Computed values

In the lab, VF4 (P21/c) shows a volume of 12.83 Å³/atom (diffraction). Calculations on VF4 (P21/c) (spins alternating (001) planes) with r2SCAN+D3(BJ) yield a mean atomic volume of 12 Å3/atom.

With MACE-MPA-0 (machine-learned potential), we obtain for La2HfRh4Ge3 (P-4m2) (+1% biaxial strain in the (100) plane) a mean atomic volume of 20 Å3/atom.

When La2C2N4O (C2/c) is measured, the volume is 13.86 Å³/atom (diffraction). With r2SCAN, we obtain for monoclinic La2C2N4O (C2/c, No. 15) a mean atomic volume of 14 Å3/atom.

Calculations on hexagonal Al3Y3AgCuHg (P-6, No. 174) with PET-MAD-S 1.6 (machine-learned potential) yield a mean atomic volume of 21 Å3/atom.

With HSE06, we obtain for In6O (R-3m) a mean atomic volume of 31 Å3/atom.

Calculations on orthorhombic Co2Au5Si (Pbam, No. 55) with r2SCAN yield a mean atomic volume of 16 Å3/atom.

Calculations on orthorhombic MoCoGe (Pnma, No. 62) with PBEsol yield a mean atomic volume of 13 Å3/atom.

Calculations on hexagonal FePdS2 (P-6m2, No. 187) (at 16 GPa) with PET-OMat-S (machine-learned potential) yield a mean atomic volume of 14 Å3/atom.

With PET-OMat-S (machine-learned potential), we obtain for tetragonal Li3AgSc8Ni4 (I4/mmm, No. 139) a mean atomic volume of 18 Å3/atom.

Calculations on monoclinic Pd4Ag5 (C2/m, No. 12) with PBEsol yield a mean atomic volume of 16 Å3/atom.

In experiments on unstrained NaZn4As3 (R-3m), the volume is 20.61 Å³/atom (200 K, diffraction). Calculations on NaZn4As3 (R-3m) (-1.6% uniaxial strain along [11-20]) with HSE06 yield a mean atomic volume of 20 Å3/atom.

With PBEsol, we obtain for Ba2Ca2LiZn (Amm2) a mean atomic volume of 38 Å3/atom.

Calculations on cubic Y6LuGaO (F-43m, No. 216) with rMS-RPBEl yield a mean atomic volume of 27 Å3/atom.

Calculations on GaCu2Ag (P4/mmm) with HSE06 yield a mean atomic volume of 14 Å3/atom.

With r2SCAN, we obtain for tetragonal Sc5RhZn4 (P4/mmm, No. 123) a mean atomic volume of 18 Å3/atom.

With SevenNet-l3i5 (machine-learned potential), we obtain for rhombohedral Mo3W3Si2 (R32, No. 155) (+2% biaxial strain in the (0001) plane) a mean atomic volume of 15 Å3/atom.

With PET-MAD-S 1.6+D3(BJ) (machine-learned potential), we obtain for orthorhombic Zn4SSe2Te (Pmm2, No. 25) (at 2 GPa) a mean atomic volume of 22 Å3/atom.

With MACE-MPA-0 (machine-learned potential), we obtain for rhombohedral In3Al2N2Sb3 (R3m, No. 160) a mean atomic volume of 25 Å3/atom.

Experimentally, PbTe (Fm-3m) at ambient pressure has a volume of 33.36 Å³/atom (120 K, diffraction). With r2SCAN, we obtain for cubic lead monotelluride (Pm-3m, No. 221) (at 1.5 GPa) a mean atomic volume of 31 Å3/atom.

In experiments on unstrained Mn3Si (Fm-3m), the volume is 11.67 Å³/atom (diffraction). Calculations on cubic trimanganese silicide (Fm-3m, No. 225) (-1% uniaxial strain along [111]) with MACE-MPA-0 (machine-learned potential) yield a mean atomic volume of 11 Å3/atom.

With r2SCAN, we obtain for Y4HfSi3O14 (R-3m) a mean atomic volume of 11 Å3/atom.

With PET-OMAD-S (machine-learned potential), we obtain for PbGeAs2 (I-42d) a mean atomic volume of 26 Å3/atom.

With PBEsol, we obtain for tetragonal CrFe5Al4 (P4/mmm, No. 123) (+2.25% uniaxial strain along [001]) a mean atomic volume of 11 Å3/atom.

Calculations on tetragonal CrNb2CN2 (I4/mmm, No. 139) with PET-OMat-S (machine-learned potential) yield a mean atomic volume of 11 Å3/atom.

Calculations on HfCrN (P4/nmm) with rMS-RPBEl yield a mean atomic volume of 12 Å3/atom.

With PBEsol, we obtain for cubic TaCo4Au (F-43m, No. 216) (no spin) a mean atomic volume of 12 Å3/atom.

Calculations on tetragonal Cu2SrSnSe4 (I-42m, No. 121) (at 6 GPa) with PET-OMAD-S (machine-learned potential) yield a mean atomic volume of 21 Å3/atom.

Calculations on spinel nickel orthogermanate (-3% uniaxial strain along [110]) with HSE06 yield a mean atomic volume of 10 Å3/atom.

With r2SCAN, we obtain for Mg2Ni2Si3 (C2/m) (-2% uniaxial strain along [100]) a mean atomic volume of 14 Å3/atom.

With r2SCAN+rVV10, we obtain for FeMoSe4Cl (P4/nmm) (remark: doubtful) a mean atomic volume of 28 Å3/atom.

Calculations on orthorhombic Zn3STe2 (C222, No. 21) with PBEsol yield a mean atomic volume of 22 Å3/atom.

Experimentally, unstrained CoPt (P4/mmm) has a volume of 13.34 Å³/atom (diffraction). With MEAM (force field), we obtain for L10 CoPt (P4/mmm, No. 123) (-0.75% biaxial strain in the (001) plane) a mean atomic volume of 13 Å3/atom.